Calculated properties

formula; symmetry; case; observed; theory; result
CoB (cobalt monoboride); Pm-3m, no. 221; -; CoB (Pnma): volume 7.86 Å³/atom (diffraction); RPBE; mean atomic volume 7.8 Å^3/atom
Pd (palladium); Fm-3m, no. 225; -; -; DFT-LDA; "density of states N(E) averaged over approximately EF ± 0.2 eV 2.094 states/eV per atom; average electron speed at the Fermi level 3.002 10⁵ m/s"
wurtzite cadmium oxide; P6_3mc, no. 186; -; -; GGA-PBEsol; "Hill-averaged shear modulus GH 16.27 GPa; Hill-averaged Young's modulus 46.35 GPa; elastic modulus C11 137.1 GPa; elastic modulus C12 105.1 GPa; elastic modulus C13 90.71 GPa; elastic modulus C33 103.7 GPa"
NiAs-type CuSn; P6_3/mmc, no. 194; -; a = 4.19, c = 5.086 Å (diffraction); GGA-PBEsol; "density 8.270 g/cm3; average nearest-neighbor distance ⟨dNN⟩ 2.588 angstrom; lattice parameter along the a axis 4.118 angstrom; unit-cell edge length c 4.984 angstrom; mean distance d_avg of the 8 nearest atoms from the Cu site 2.636 angstrom"
Li3Sb (lithium antimonide); Fm-3m, no. 225; -; -; PBE+SOC; hole effective mass (harmonic mean over directions) 0.239 mₑ
rutile tin dioxide; P4_2/mnm, no. 136; external pressure of 12 GPa; SnO2 (P42/mnm): band gap 3.7 eV (n-type); HSE06@PBE; computed band gap 3.35 eV
ScCuSn; F-43m, no. 216; -; -; rSCAN; density of states N(E) averaged over approximately EF ± 0.2 eV 0.140 states/eV per atom
2H-SiC; P63mc; -; "SiC (phase not stated): shear modulus 181 GPa (ceramic, 99.99% purity); SiC (α (6H), P63mc): Young's modulus 450 GPa"; GGA-PBEsol; "Hill-averaged shear modulus GH 184.7 GPa; Hill-averaged Young's modulus 434.2 GPa; elastic modulus C11 504.2 GPa; elastic modulus C12 111.0 GPa; elastic modulus C13 57.39 GPa"
alpha-lithium aluminum oxide; -; +0.8% biaxial strain parallel to (11-20); -; GGA-PBE; conduction-band effective mass 0.51 mₑ
alpha-Ti; P63/mmc; +3% biaxial strain in the (0001) plane; unstrained Ti (P63/mmc): volume 17.66 Å³/atom (diffraction); r2SCAN meta-GGA; mean atomic volume 17.9 Å^3/atom
C54 RuAl2; -; -; -; GGA-PBEsol; mean atomic volume 13.7 Å^3/atom
rutile GeO2; P42/mnm; -; bulk modulus 259 GPa (single crystal, ultrasonics); GGA-PBEsol; bulk modulus 230 GPa